Calculated properties

When TiS2 (P-3m1) is measured, the formation enthalpy is -407 kJ/mol (powder, thermochemical tables of Kubaschewski et al.). According to HSE06, 1T-TiS₂ has a ΔE_f of -1.4 eV per atom.

Measurements on PbF2 (Fm-3m) find a formation enthalpy of -675.99 kJ/mol (beta, 298.15 K). According to BLYP, fluorite-type PbF₂ has a ΔE_f of -2.5 eV per atom.